Computed values

Crystal; Symmetry; Functional; Remark; Result; measured
Nb3Sb; Pm-3n, No. 223; r²SCAN; -; mean atomic volume 18.4 Å3/atom; volume = 18.19 Å³/atom (diffraction)
rhombohedral NaHoS2(10-14)/cubic La2O3(110); -; r2SCAN+rVV10 with HSE06 band edges; 4f levels left out; "valence band offset Ev(NaHoS2) − Ev(La2O3) 1.55 eV; conduction band offset Ec(NaHoS2) − Ec(La2O3) -0.253 eV"; -
cubic V3Ge(111)/tetragonal Bi2O2Te(112) stack; -; r2SCAN+rVV10; this method failed a lab check: work of separation; W_sep 3.11 J/m^2; -
tetragonal InGaAs2(100) [zincblende (110)]/orthorhombic Ag2SeO4(011) stack; -; r2SCAN+rVV10; -; "W_sep 1.04 J/m^2; minimum atom–atom distance between film and substrate 2.19 angstrom; interfacial dipole -0.392 eV"; -
orthorhombic Pb3O4(100)/bixbyite Lu2O3(100); -; r2SCAN+rVV10 with HSE06 band edges; -; "valence band offset Ev(Pb3O4) − Ev(Lu2O3) 0.458 eV; conduction band offset Ec(Pb3O4) − Ec(Lu2O3) -3.52 eV"; -
HfRb2Te3O12(11-20) surface; R-3m, No. 166; r²SCAN; -; surface energy σ 1.15 J/m^2; -
layered perovskite Ca3Ti2O7(100)/kesterite-type Cu2ZnSnS4(001) stack, coincidence cell 3; -; r2SCAN+rVV10; -; "W_sep 1.24 J/m^2; minimum atom–atom distance between film and substrate 1.97 angstrom; interfacial dipole -1.63 eV"; -
face-centered cubic Pt(111)/hexagonal Li3As(0001) stack; -; r2SCAN+rVV10; this method failed a lab check: work of separation; W_sep 1.76 J/m^2; -
silver(I) dichromate (Ag2Cr2O7); P-1, No. 2; r2SCAN+rVV10; -; magnetic moment per atom 0.00 μ_B/atom; -
Im-3m Fe(110) on R-3m TlBiTe2(0001); -; r2SCAN+rVV10; this method failed a lab check: work of separation; W_sep 1.54 J/m^2; -
vacancy-ordered double perovskite Cs2ZrCl6(110)/cubic BaSnO3(110) stack; -; r2SCAN+rVV10; -; "W_sep 0.817 J/m^2; minimum atom–atom distance between film and substrate 1.93 angstrom; interfacial dipole -0.300 eV"; -
cubic YB6(111)/trigonal PtSe2(0001) stack; -; r2SCAN+rVV10; -; "W_sep 0.587 J/m^2; minimum atom–atom distance between film and substrate 2.15 angstrom; Φ(YB6) − Φ(PtSe2) -0.630 eV"; -
a-SiO2–Sr3Ni interface; -; r²SCAN; a learned potential made the glass; "eWF 2.85 eV; vacuum work function of the separated metal slab 2.50 eV"; -
trigonal PtSe2(0001)/monoclinic Nb2O5(001); -; r2SCAN+rVV10 with HSE06 band edges; this method failed a lab check: a barrier's change between two metals on one substrate; "electron Schottky barrier 0.369 eV; hole Schottky barrier 3.74 eV"; -
Cu4PdCa; Cmmm, No. 65; r²SCAN; -; "theoretical density 7.26 g/cm³; energy relative to competing phases -13 meV/atom; cohesive energy (E_coh) 3.89 eV atom⁻¹; DOS at the Fermi level 0.29 per eV per atom"; -
trigonal MgBr2(0001)/hexagonal BN(0001); -; r2SCAN+rVV10 with HSE06 band edges; -; "valence band offset Ev(MgBr2) − Ev(BN) -1.14 eV; conduction band offset Ec(MgBr2) − Ec(BN) -1.20 eV"; -